DFT results

magnesium dihydroxide [Cm, no. 8] / vdW-DF-cx / net magnetization 0.0 μB per atom
Zr2Hf [P6/mmm, no. 191] / r2SCAN / net magnetization 0.0 μB per atom
double perovskite OsBa2NaO6 / r2SCAN+rVV10 / net magnetization 0.1 μB per atom; vs expt.: saturation moment per atom 0.02 μB (magnetization)
Fe3As2O10H2 [P-1, no. 2] / r2SCAN+U / net magnetization 0.0 μB per atom
marcasite-type manganese diantimonide [Pnnm, no. 58] / PBE / net magnetization 0.0 μB per atom
CaNa5SiP [P-6m2, no. 187] / r2SCAN / net magnetization 0.0 μB per atom
Mn2Gd2I [P63/mmc, no. 194] / PBE / net magnetization 2.8 μB per atom
PtMgLu [P-62m, no. 189] / r2SCAN / net magnetization 0.0 μB per atom